With r2SCAN meta-GGA, we obtain for ferric niobate [C2/m] a volume per atom of 12.7 A^3/atom. When it is measured, the volume is 12.11 Å³/atom (diffraction).
With r²SCAN, harmonic, we obtain for HgTl2SiSe4 [I-42m] a lowest zone-center optical phonon frequency from r2SCAN (imaginary modes shown as negative) of 21 cm^-1, a maximum Γ-point phonon frequency ω_max (r²SCAN, no non-analytic term correction) of 395 cm^-1, a lowest phonon frequency at cell-doubling wave vectors from r2SCAN (negative values denote imaginary modes) of -12 cm^-1, a frequency of the most unstable phonon mode from r2SCAN (negative, or 0 if all modes are stable) of -12 cm^-1 and a maximum phonon frequency (r2SCAN) of 416 cm^-1.
Calculations on the (013) surface of Co2CuGe2 [Pmma] with r2SCAN meta-GGA yield a surface energy of 1.54 J m⁻².
With the study of a defect (r²SCAN+rVV10, against HSE06's band edges), we obtain for silicon replacing selenium in Au2Se3O10 [Cmc21] a ΔHf of the defect at EF = E_VBM + Eg/2 in its most favorable growth limit of 3.09 eV.
Calculations on Hg3Sb2As4 [C2/c] with r²SCAN+rVV10 yield a ρ of 8.14 g/cm³, a signed distance to the hull of all other phases (positive above) of 44 meV/atom, a cohesive energy of 2.19 eV atom⁻¹ and a density of states at the Fermi level of 0.13 per eV per atom.
With r2SCAN meta-GGA, we obtain for yttrium cyanamide [C2/m] a shear modulus of 46 GPa and a tensile modulus of 122 GPa.
Calculations on InVRu2 [Fm-3m] with HSE06 hybrid DFT yield a calculated Eg^dir of 0.89 eV, a ρ of 10.46 g/cm³ and a signed distance to the hull of all other phases (positive above) of 48 meV/atom.
Calculations on the (100) surface of half-Heusler SnNiTh (nonmagnetic calculation) with r²SCAN+rVV10 (remark: may be polar) yield a surface energy of 1.54 J m⁻².